C₂Nb₂V [C2/c], spin-orbit: if heavy | r²SCAN | phonon-limited resistivity at 300 K along the best direction in r2SCAN, with any correction for spin-orbit coupling 18.91 μΩ cm | ratio of the highest to the lowest resistivity by direction in r2SCAN, with any correction for spin-orbit coupling 2.87 | phonon-limited resistivity at 77 K by Ziman's formula in r2SCAN, with any correction for spin-orbit coupling 3.62 μΩ cm | rise of the phonon-limited resistivity with temperature at 300 K in r2SCAN, with any correction for spin-orbit coupling 0.414 % per K | Drude lifetime of the electrons at 300 K 10.9 fs | plasma energy in r2SCAN 3.72 eV
AgCr₂Te₄ [Fd3̄m] | r²SCAN, from the optical spectrum | plasma energy of the free electrons 2.63 eV
LaO₄Ta [Cmc2₁] | HSE | computed band gap 4.90 eV
SSi₂Th₃ [Immm] | r²SCAN | formation energy -1.22 eV per atom
AuBaO₂ [C2/m], temperature: 300 | HSE | lattice thermal conductivity in its best direction at 300 K by the Boltzmann equation in HSE06 5.48 W/(m K) | mean lattice thermal conductivity with one isotope of each element at 300 K by the Boltzmann equation in HSE06 3.63 W/(m K) | share of the heat-carrying phonons' scattering that is by four-phonon collisions at 300 K by the Boltzmann equation in HSE06 9.5 % | free path beyond which half of the heat is carried at 300 K by the Boltzmann equation in HSE06 13.2 nm | lattice thermal conductivity along a at 300 K by the Boltzmann equation in HSE06 5.46 W/(m K) | lattice thermal conductivity along b at 300 K by the Boltzmann equation in HSE06 2.50 W/(m K)
AlCaLaO₄ [Cmcm] | r²SCAN | formation energy -3.47 eV per atom
alpha-Ta | r²SCAN | net magnetic moment 0.00 μB per atom
Ba₉Ge₄O [I4/m] | r²SCAN | density 5.03 g/cm³ | energy above competing phases 31 meV/atom | cohesive energy 3.54 eV/atom
BFe₅Si₂ [I4/mcm] | r²SCAN | density 6.85 g/cm³ | energy above competing phases 45 meV/atom | cohesive energy 5.08 eV/atom | states at Fermi level 0.71 per eV per atom
Ruddlesden–Popper O₇Sr₃Ti₂ | r²SCAN | electronic permittivity 4.90 | lowest optical vibration at Γ 85 cm⁻¹ | highest vibration at Γ, with the longitudinal shift 743 cm⁻¹ | lowest polar vibration 93 cm⁻¹ | static birefringence 8.21 [experiment: electronic permittivity 4.7 (powder, infrared reflectivity fit)]
Ca₂CeO₄ [Pbam], wavelength: 266, thickness: 1200, diameter: 40, bias: 3, gap: HSE06, bands: semilocal, electron mobility: 0.98 | HSE06, with r²SCAN's spin-orbit correction (remark: with an input set by hand) | computed band gap in the photodiode 4.05 eV
Ta2Ge [I4/mcm] | r²SCAN | density 14.39 g/cm³ | energy above competing phases 60 meV/atom | cohesive energy 6.88 eV/atom | states at Fermi level 0.58 per eV per atom
InN₂Zr₃ [P6₃/mmc], (101̄2)-oriented surface | r²SCAN | surface energy 1.65 J/m²
ordered Sn₀.₇₅Si₀.₂₅O₂ [Immm], element: Si | r²SCAN, harmonic | lowest optical phonon at Γ (negative if imaginary) by r2SCAN 107 cm⁻¹ | highest phonon at Γ without the LO shift by r2SCAN 829 cm⁻¹ | lowest phonon among the waves that double the cell (negative if imaginary) by r2SCAN 77 cm⁻¹ | most imaginary phonon (negative, or 0 if there is none) by r2SCAN 0 cm⁻¹ | top of the phonon spectrum by r2SCAN 853 cm⁻¹ | mean phonon frequency by r2SCAN 420 cm⁻¹
CdCu₂S₄Si [Pmn2₁], temperature: 300 | r²SCAN | lattice thermal conductivity along c at 300 K by the Boltzmann equation in r2SCAN 4.43 W/(m K)
Co2CuGe2 [Pnma], (001) surface | r²SCAN | work function 4.74 eV